Computed values

1. Mo2W (space group P-3m1), (0001)-plane biaxial strain: -0.5%: r2SCAN calculated electronic band gap 0.00 eV
2. CdZnSe2 (space group P3m1), at 6 GPa: PBE calculated electronic band gap 0.86 eV [experiment: CdZnSe2 (alloy, F-43m) at ambient pressure: band gap 2.1 eV (experimental value quoted from Adachi's 2009 compilation)]
3. VTa3N4O4 (space group Cm), +3% axial strain along [010] at fixed cross-section: r2SCAN calculated electronic band gap 1.46 eV
4. PtP2SnSe6 (space group C2), uniaxially strained by -0.5% along [001]: HSE06@PBE calculated electronic band gap 1.07 eV
5. CaCdAsI (space group Pmm2), on the lattice of CaMgAsI: HSE06@PBE calculated electronic band gap 1.66 eV
6. Sn6Co6Mg (space group P6/mmm): LDA calculated electronic band gap 0.00 eV
7. TiSi2O6 (space group C2), (001)-plane biaxial strain: +1.5%: RPBE calculated electronic band gap 4.06 eV
8. GaSe (space group P-6m2): GW (G₀W₀@PBE) calculated electronic band gap 1.61 eV [experiment: band gap 2.1 eV (layered bulk, photoluminescence)]
9. ScGaO3 (space group R-3c): HSE06 calculated electronic band gap 4.97 eV
10. ScMgKN2 (space group P-4m2), uniaxially strained by +1.6% along [001]: PBE0+D3(BJ)-ATM calculated electronic band gap 3.14 eV
11. CdI2, nanosheet: HSE06 calculated electronic band gap 3.51 eV
12. h-BN (space group P63/mmc), (0001)-plane biaxial strain: -0.75%: HSE06@PBE calculated electronic band gap 4.84 eV [experiment: unstrained BN (hexagonal, P63/mmc): band gap 6.4 eV (approximate)]